Crystal  Symmetry  Case  Method  Remark  Result  measured
cubic HfAu  Pm$\bar{3}$m, No. 221  -  LDA  -  V/N 18.5 Å^3/atom  -
monoclinic Na$_6$ZnGe$_2$  C2/m, No. 12  -  r²SCAN  -  V/N 24.6 Å^3/atom  -
rutile SnO$_2$  -  +0.75% axial strain in the [100] direction  HSE  -  calculated bandgap 2.82 eV  unstrained SnO2 (P42/mnm): band gap = 3.6 eV (300 K, optical)
hexagonal Na$_2$PbSnO$_4$  P$\bar{6}$m2, No. 187  P = 10 GPa  GGA-PBE  -  V/N 14.7 Å^3/atom  -
monoclinic ordered Ta$_{0.2}$Nb$_{0.8}$C  C2/m, No. 12  -3% axial strain in the [010] direction  PET-OMAD-S (machine-learned potential)  -  total energy per atom referenced to zero strain 10.77 meV atom⁻¹; tension-positive uniaxial stress -10.78 GPa  -
tetragonal Pb$_3$Zn$_3$S$_2$Se$_4$  P4mm, No. 99  -  GGA-PBE  doubtful  average DOS within approximately ±0.4 eV of the Fermi level 0.128 states/eV per atom  -
trigonal TaMo$_3$S$_4$Se$_4$  P3m1, No. 156  (0001) biaxial strain, ε = -2%  rev-vdW-DF2  -  calculated bandgap 0.00 eV  -
InN  -  (0001) biaxial strain, ε = -1.5%  PET-OMat-S+D3(BJ) (machine-learned potential)  -  V/N 15.5 Å^3/atom  unstrained InN (P63mc): volume = 15.39 Å³/atom (diffraction)
trigonal GeSiCSn  P3m1, No. 156  -  GGA-PBEsol  -  average DOS within approximately ±0.4 eV of the Fermi level 0.177 states/eV per atom  -
monoclinic FePtNi$_2$  P2/m, No. 10  -  EAM (force field)  -  V/N 11.6 Å^3/atom  -
tetragonal ordered SnS$_{0.5}$Te$_{0.5}$  P4/mmm, No. 123  P = 1 GPa  r²SCAN  -  V/N 28.2 Å^3/atom  -
rhombohedral LaFeS$_3$  R3m, No. 160  P = 6 GPa  LDA  -  magnetic moment per atom 0.00 Bohr magnetons per atom  -
tetragonal Au$_4$BN$_2$Cl  P4/mmm, No. 123  -  GGA-PBEsol  -  average DOS within approximately ±0.2 eV of the Fermi level 0.188 states/eV per atom  -
trigonal In$_2$AlP$_3$  P3m1, No. 156  -  GGA-PBEsol  -  V/N 23.7 Å^3/atom  -
MoTe$_2$  -  atomically thin sheet, uniaxial strain ε$_{yy}$ = +1%, y in-plane and ⊥ shortest lattice vector  GGA-PBEsol  doubtful  average DOS within approximately ±0.2 eV of the Fermi level 0.227 states/eV per atom  -
rhombohedral Cd$_4$MnS$_5$  R3m, No. 160  (0001) biaxial strain, ε = -2%  PET-OMat-S (machine-learned potential)  -  V/N 24.7 Å^3/atom  -
trigonal Ti$_3$Mo$_3$C$_2$N$_4$  P3m1, No. 156  -  PET-MAD-S 1.6 (machine-learned potential)  -  polycrystalline shear modulus in the Voigt-Reuss-Hill approximation 172.4 GPa; Young's modulus E in the Hill approximation 430.4 GPa; elastic tensor component C$_{11}$ 455.4 GPa; elastic tensor component C$_{12}$ 126.8 GPa; elastic tensor component C$_{13}$ 221.1 GPa; elastic tensor component C$_{33}$ 563.1 GPa  -
tetragonal TiNbCuRuAl$_4$  P$\bar{4}$m2, No. 115  -1.5% axial strain in the [100] direction  PET-OMAD-S (machine-learned potential)  -  total energy per atom referenced to zero strain 0.609 meV atom⁻¹; tension-positive uniaxial stress -0.672 GPa  -
tetragonal Sr$_2$TiIrO$_6$  P4/mmm, No. 123  -  MACE-MPA-0 (machine-learned potential)  without LO-TO splitting  maximum zone-center phonon frequency (no LO-TO splitting) 722 cm^-1  -
monoclinic Pt$_3$PdGeSi$_3$  Pm, No. 6  (100) biaxial strain, ε = +3%  vdW-DF2  -  V/N 18.2 Å^3/atom  -
SiC  P-6m2  -  GGA-PBEsol  -  average DOS within approximately ±0.2 eV of the Fermi level 0.290 states/eV per atom; mean Fermi speed 10.73 10⁵ m/s; relative total energy (P3m1 phase taken as zero) 1235 meV atom⁻¹  -
rhombohedral Mg$_2$TiGeO$_6$  R3, No. 146  -  GGA-PBE  -  elastic tensor component C$_{13}$ 82.60 GPa; elastic tensor component C$_{33}$ 268.3 GPa; elastic tensor component C$_{44}$ 74.75 GPa; ν$_{VRH}$ 0.279; polycrystalline P-wave velocity 8.067 km s⁻¹; polycrystalline shear wave velocity 4.463 km s⁻¹  -
Cd2 Hg2 S1 Se1 Te2  #25  ε$_{biax}$ = +1% in the (001) plane  PET-OMat-S+D3(BJ) (machine-learned potential)  -  V/N 31.1 Å^3/atom  -
PrYCr2O6  Imm2  -  PBE+U  -  V/N 11.8 Å^3/atom  -
tetragonal Ru$_5$Cu$_2$Al$_7$  P4/mmm, No. 123  (001) biaxial strain, ε = +0.8%  r²SCAN  -  lattice constant a 3.046 Å; cell length c 20.09 Å; density 7.317 g/cm³; mean nearest-neighbor separation 2.564 Å; distance from ruthenium to the closest atom in its first coordination shell 2.516 Å; longest Ru–neighbour distance in the first coordination sphere 3.046 Å  -
orthorhombic SrTiO$_3$  Imma, No. 74  -  GGA-PBE  -  lowest optical phonon frequency at Γ (imaginary shown as negative) -132.6 cm^-1; mean electronic dielectric constant ε$_∞$ 6.349; mean long-wavelength refractive index 2.520  SrTiO3 (Pm-3m): electronic permittivity = 6.2 (from n squared); SrTiO3 (cubic perovskite, Pm-3m): refractive index = 2.38 (single crystal, n0)
w-BN  -  (11$\bar{2}$0) biaxial strain, ε = -1%  GGA-PBEsol  -  V/N 5.8 Å^3/atom  unstrained BN (F-43m): volume = 5.91 Å³/atom (diffraction)
SrAl2TiO6  P4/mmm  -  CHGNet 0.3.0 (machine-learned potential)  -  lowest optical phonon frequency at Γ (imaginary shown as negative) -422.4 cm^-1  -
tetragonal Sc$_2$O$_2$Se  I4/mmm, No. 139  -  AM05  -  V/N 14.5 Å^3/atom  -
trigonal HfSi$_3$O$_8$  P3m1, No. 156  -  MACE-MPA-0+D3(BJ) (machine-learned potential)  -  formation energy -3.00 eV atom⁻¹  -
rhombohedral TiVO$_3$  R3c, No. 161  P = 5 GPa  r²SCAN  -  magnetic moment per atom 0.60 Bohr magnetons per atom  -
monoclinic In$_4$NPAs$_2$  Cm, No. 8  (001) biaxial strain, ε$_∥$ = +2.4%, ε$_⊥$ = 0  PET-OMAD-S (machine-learned potential)  -  total energy per atom referenced to zero strain 12.21 meV atom⁻¹; mean biaxial stress (tension positive) 3.234 GPa  -